Calculated properties

At the r²SCAN+rVV10 level, a neutral Te vacancy in Ba8Bi5Te (space group I-4) shows a total magnetic moment difference (cell with one vacancy minus perfect cell) of 0.00 μB.

At the DFT-r2SCAN level, Zr₁₂Sn₃MoO₃₂ (space group I4̄3m, no. 217) (remark: the magnetic order is undecided) shows a max. atomic moment of 1.04 μB, a spontaneous magnetization of 0.04 T and an energy of the lowest non-ferromagnetic order relative to the ferromagnetic state of -1 meV per magnetic atom.

According to DFT-r2SCAN, Nd2InTe (space group Cmcm) (remark: 4f moments left out) has a net magnetic moment μ of 0.00 μ_B/atom.

At the DFT-r2SCAN level, Hf2S3 (space group C2/m) shows a net magnetic moment μ of 0.00 μ_B/atom.

According to DFT-r2SCAN, the (011̄1) facet of Ir₃Si₂ (space group P3̄m1, no. 164) has a surface energy of 2.15 J/m².

According to DFT-r2SCAN, Ti₂Al (space group I4/mcm, no. 140) has a net magnetic moment μ of 0.00 μ_B/atom.

According to DFT-r2SCAN, Ba₂TaNb₄O₉ (space group P4/mmm, no. 123) has a G of 117 GPa and a Young's modulus E of 293 GPa.

According to the study of a defect in HSE06 (with r²SCAN's lattice and size correction), a Ti-on-Cd substitution (TiCd) in Cd₂Ta₂O₇ (space group Fd3̄m, no. 227) has a HSE06 trap depth of the deepest defect level, relative to the nearest band edge of 0.32 eV.

At the r²SCAN+rVV10 level, Ti3O5 (space group C2/m) shows a theoretical bandgap energy of 0.00 eV. In experiments on it, the band gap is 0.14 eV.

At the r²SCAN+rVV10 level, La5Te7 (space group C2/m) shows a volume of 36.5 Å3/atom.

At the DFT-r2SCAN level, the (001) facet of CoAl₂Si₂ (space group C2/m, no. 12) (spin polarisation off) shows a work function φ of 5.11 eV.

According to r²SCAN+U, Sr₁₅Cu₈SnO₂₄ (space group P1, no. 1) has a net magnetic moment μ of 0.00 μ_B/atom.